DFT results

HSE run on lead metastannate (C2/m, no. 12), (100)-oriented surface, 6.3 Å thick layer finished: calculated energy gap = 3.95 eV [expt.: bulk PbSnO3 (Fd-3m): band gap = 2.8 eV (powder, UV-vis diffuse reflectance)]
HSE run on V-Cr-W compound V4CrW (P2/m, no. 10) finished: calculated energy gap = 0.00 eV